First-principles data

compound; space group; system; experiment; theory; remark; result
thenardite-type Ag2O4S(010) slab; -; film thickness 14.2 Å; -; PBEsol; -; ionization potential 6.10 eV
hexagonal AuCo3Th2; P-6m2, No. 187; -; -; PET-OMat-S (machine-learned potential); doubtful: the cell and its end members may not have kept one structure; energy of mixing from ThAu2 and ThCo2 in the P6/mmm structure 108.2 meV/atom
monoclinic AuRu7; C2/m, No. 12; pair in the close arrangement; -; PET-OMat-S (machine-learned potential); -; interaction energy of the pair (negative for attraction) -0.303 eV
hexagonal CsLiS(11-20) slab; P6_3/mmc, No. 194; film thickness 4.3 Å; -; HSE06@PBE; -; calculated band gap 2.94 eV
tetragonal Cu2Sb2Sr(100) slab; P4/nmm, No. 129; film thickness 9.2 Å; -; r2SCAN; doubtful: it includes the strain energy of another functional's geometry; surface energy 0.67 J/m2
orthorhombic O6Pb2TiZr(010) slab; Amm2, No. 38; film thickness 16.0 Å; -; r2SCAN; -; ionization potential 5.69 eV
PtPb4; Ccce; (001) surface, 13.3 Å film; -; PBEsol; -; work function 3.94 eV
tetragonal CsMn2P2(101) slab; I4/mmm, No. 139; film thickness 10.9 Å; -; revPBE; -; work function 3.43 eV
tetragonal Co6TaTi; P4/mmm, No. 123; Mo at the Ta position, 1 in every 4 substituted; -; LDA; -; density of states within about 0.4 eV of the Fermi level 1.134 states/eV per atom
B1 NZr; -; neutral N self-interstitial, cell size N_atoms = 32; -; r2SCAN; -; largest shift of a host atom 0.329 Å
rhombohedral As6Re4S3; R3m, No. 160; vanadium at the Re position (next to 3 As, 3 Re and 3 S), 1 in every 8 substituted; -; LDA; -; density of states within about 0.4 eV of the Fermi level 0.300 states/eV per atom
cubic Fe(111) slab; Fm-3m, No. 225; film thickness 7.9 Å; Fe (Im-3m): mean surface energy 2.1 J/m² (generally measured just below the melting point); WC; doubtful; surface energy 3.15 J/m2
hexagonal NbS4W; P-6m2, No. 187; Sc at the Nb position, 1 in every 4 substituted; -; PBE; -; density of states within about 0.4 eV of the Fermi level 0.273 states/eV per atom
monoclinic MoO4W; Cm, No. 8; -; -; r2SCAN+D3(BJ); -; volume 11.3 Å³/atom
calcite-type AlBO3; R-3c, No. 167; -; a = 4.464, c = 13.745 Å (diffraction); PBE; -; "lattice constant a 4.506 Å; lattice constant c 13.90 Å"
hexagonal O3W(11-20) slab; P6/mmm, No. 191; film thickness 8.7 Å; -; PBE; -; ionization potential 6.87 eV